Calculated properties

Formula & Symmetry & Case & Functional & Result & experiment \\
\hline
O$_{6}$Pb$_{2}$SbV & Pmm2 & - & PBEsol & net spin moment 0.07 μ_B/atom & - \\
LaB6 & Pm-3m & - & PBEsol & volume per atom 10.1 Å³/atom & volume = 10.26 Å³/atom (diffraction) \\
Ga4C & P-43m & - & MS2 & volume per atom 15.9 Å³/atom & - \\
Ga2NP & P-4m2 & - & HSE06+D3(BJ) & calculated energy gap 0.33 eV & - \\
gallium monotelluride & - & 2D slab & PBE & VBM depth below vacuum 5.25 eV & - \\
Ga$_{4}$SSe$_{3}$ & P3m1 & shear strain of +2.4% between the [11$\bar{2}$0] and [0001] directions & r2SCAN+D3(BJ) & calculated energy gap 1.45 eV & - \\
germanium(II) sulfide & Fm$\bar{3}$m & with the lattice vectors of GeSe & LDA (VWN) & calculated min. direct gap 0.175 eV & unstrained GeS (Pnma): smallest direct gap = 1.6 eV (single crystal, room-temperature absorption) \\
AsNbSe$_{8}$Tl$_{6}$ & P$\bar{4}$3m & -3% equibiaxial strain in (001) & PBE & density 6.772 g/cm³; avg. NN distance r$_{NN}$ 2.711 Å; minimum first-shell distance around Se 2.375 Å; longest Se–X distance (X = first-shell neighbor) 2.418 Å; ε$_{⊥}$ (normal to the (001) plane) 1.924 % & - \\
ReWS2Te2 & P3m1 & - & PBE+D3(BJ) & DOS within ~0.2 eV of E$_{F}$ 0.438 states/eV per atom & - \\
α-lithium aluminium oxide & R$\bar{3}$m & +1.2% equibiaxial strain in (0001) & rSCAN & calculated min. direct gap 7.386 eV & - \\
AgCo & P6$_{3}$/mmc & ferromagnetic & PBE & volume per atom 14.6 Å³/atom & - \\
AsGa$_{2}$InP$_{2}$ & Imm2 & [100] axis strained uniaxially by -0.8% & GFN1-xTB (tight binding) & E(ε) − E(0) 0.438 meV atom⁻¹; applied uniaxial stress (σ > 0 for tension) -0.729 GPa & - \\
NbS$_{4}$Sb & P$\bar{6}$m2 & +1% equibiaxial strain in (0001) & MS2 & DOS within ~0.2 eV of E$_{F}$ 0.660 states/eV per atom & - \\
zirconium thallium carbide & P6$_{3}$/mmc & - & r2SCAN & DOS within ~0.2 eV of E$_{F}$ 0.268 states/eV per atom & - \\
potassium hafnium fluoride & C2/c & -1% equibiaxial strain in (001) & HSE06@PBE & calculated energy gap 9.10 eV & - \\
Mg2Zn3O5 & Imm2 & +0.5% biaxial strain in the (010) plane & PBEsol & effective mass of electrons 0.23 m₀ & - \\
N$_{5}$Nb$_{4}$Ta & P$\bar{6}$m2 & -1.2% equibiaxial strain in (11$\bar{2}$0) & PBE & DOS within ~0.2 eV of E$_{F}$ 0.098 states/eV per atom & - \\
GeSSe & P3m1 & - & PBE+D3(BJ) & volume per atom 20.8 Å³/atom & - \\
PtS$_{2}$Se$_{2}$Ti & P$\bar{3}$m1 & +1% equibiaxial strain in (0001) & rev-vdW-DF2 & ε$_{⊥}$ (normal to the (0001) plane) -1.045 % & - \\
MgZn2O3 & I-4m2 & -1.2% biaxial strain in the (001) plane & SevenNet-l3i5 (machine-learned potential) & lowest zone-center optical phonon frequency (negative if imaginary) 114.6 cm⁻¹ & - \\
P$_{2}$ScTa & P$\bar{3}$m1 & +2% equibiaxial strain in (0001) & PBE & DOS within ~0.2 eV of E$_{F}$ 0.329 states/eV per atom & - \\
B1 magnesium monosulfide & - & +1.5% equibiaxial strain in (001) & PBE & static dielectric constant ε$_{0}$ 18.2 & unstrained MgS (rock salt, Fm-3m): static permittivity = 11 \\
Ag$_{2}$GeSe$_{6}$W & R3 & - & PET-OMat-S (machine-learned potential) & G$_{VRH}$ 9.18 GPa; Hill Young's modulus E$_{H}$ 25.72 GPa; C$_{11}$ 79.66 GPa; C$_{12}$ 44.28 GPa; C$_{13}$ 25.11 GPa; C$_{33}$ 56.89 GPa & - \\
HgMgS$_{5}$Zn$_{3}$ & R3m & with the lattice vectors of CdHgZn$_{3}$S$_{5}$ & PBEsol & avg. NN distance r$_{NN}$ 2.370 Å; average distance from the Mg site to its 4 nearest neighbors 2.435 Å & - \\